{"formula": "PdAgCo5", "sg": "P21/m", "xc": "MACE-MPA-0 (machine-learned potential)", "K_0 [GPa]": 165}
{"formula": "Al2W3Ta3", "sg": "R32", "xc": "PET-OMAD-S (machine-learned potential)", "shear modulus (VRH average) [GPa]": 92.13, "E_Hill [GPa]": 240.4, "elastic stiffness c11 [GPa]": 322.6, "elastic stiffness c12 [GPa]": 140.0, "elastic stiffness c13 [GPa]": 154.5, "elastic stiffness c33 [GPa]": 305.1}
{"formula": "TaBiBa2O6(010) surface", "sg": "C2/m", "case": "12.2 Å film", "xc": "r2SCAN", "ionization potential (IP) [eV]": 5.3}
{"formula": "W3Nb(010) surface", "sg": "Cmmm", "case": "6.7 Å film", "xc": "PBE", "remark": "doubtful", "DOS near E_F (about ±0.2 eV) [states/eV per atom]": 0.898}
{"formula": "TiZrGeSi3(100) surface", "sg": "C2", "case": "6.5 Å film", "xc": "PBEsol", "mean nearest-neighbour (NN) spacing [Å]": 2.551, "film thickness t from the outermost nuclear positions [Å]": 4.603, "shortest nearest-neighbor distance [Å]": 2.483}
{"formula": "magnesium metasilicate (MgSiO3)", "sg": "C2/m", "xc": "PBEsol", "average electronic part of the relative permittivity": 2.972, "n_avg (long-wavelength limit, mean over directions)": 1.724, "measured": "MgSiO3 (Pbca): electronic permittivity = 2.69 (along b, 60 K, polarised infrared reflectance); MgSiO3 (enstatite (orthorhombic)): refractive index = 1.65 (at 589 nm, single value)"}
{"formula": "γ-yttrium disilicate", "xc": "LDA", "calculated energy gap [eV]": 4.8}
{"formula": "rock-salt rubidium hydride", "case": "neutral H vacancy, 32-atom cell", "xc": "LDA", "total magnetization of the cell [μ_B]": 1, "largest single-site spin moment (m_max) [μ_B]": 0.168}
{"formula": "HfZr3O8", "sg": "C2/m", "xc": "PBEsol", "E_f [eV/atom]": -3.5}
{"formula": "LiBeAs", "sg": "P4/nmm", "xc": "optB88-vdW", "calculated maximum bandgap in the neighbourhood of the Fermi energy [eV]": 1.202, "calculated energy separation between the highest filled and lowest empty states [eV]": 1.202}
{"formula": "Re3As2S3", "sg": "P-62m", "case": "neutral antisite As on the Re sublattice, 24-atom cell, from the pure elements", "xc": "PET-OMAD-S (machine-learned potential)", "E_f [eV]": 0.1}
{"formula": "GaRhLi2(110) surface", "sg": "F-43m", "case": "6.3 Å film", "xc": "PBEsol", "WF [eV]": 3.7}